[GGA-PBEsol] N4Nb3Ta (R-3m, no. 166), P = 4.5 GPa: volume = 10.4 Å³ per atom
[r2SCAN meta-GGA] GeSi7 (Pmm2, no. 25): volume = 20.4 Å³ per atom
[r2SCAN meta-GGA] ZrSi (Cmmm): volume = 18.3 Å³ per atom [experiment: ZrSi (Cmcm): volume = 17.49 Å³/atom (diffraction)]
[PET-MAD-S 1.6 (machine-learned potential)] MgGeN2 (P3m1), +0.5% biaxial strain in the (0001) plane: volume = 12.1 Å³ per atom
[LAK] C7Si (P-43m, no. 215): volume = 6.9 Å³ per atom
[PBE+D3] AgPb3 (Pm-3m, no. 221): volume = 28.3 Å³ per atom
[GGA-PBE] Ga2Nd3Ni6 (Im-3m, no. 229): volume = 16.8 Å³ per atom
[GGA-PBE] cubic double perovskite Ba2BiO6Ta: volume = 16.3 Å³ per atom
[GGA-PBE] GaInN2 (P-4m2, no. 115), -1% axial strain in the [100] direction: volume = 13.8 Å³ per atom
[r²SCAN+rVV10] Al3InGaN5 (R3m): volume = 9.3 Å³ per atom
[PET-OMat-S (machine-learned potential)] GeNiSTe (R3m, no. 160): volume = 19.0 Å³ per atom
[rigid-ion Morse (force field)] GeO4Si (P312, no. 149) (remark: doubtful): volume = 18.9 Å³ per atom
[PBE+U] CrDy2O7Sb (Imma, no. 74): volume = 12.4 Å³ per atom
[PET-OMat-S (machine-learned potential)] AgLi (P4/mmm, no. 123): volume = 16.1 Å³ per atom [experiment: AgLi (Pm-3m): volume = 15.90 Å³/atom (diffraction)]
[MACE-MPA-0 (machine-learned potential)] K2TaVO6 (Amm2): volume = 12.9 Å³ per atom
[PBE+D3(BJ)] B2 indium(II) telluride: volume = 27.5 Å³ per atom [experiment: InTe (Fm-3m): volume = 29.22 Å³/atom (diffraction)]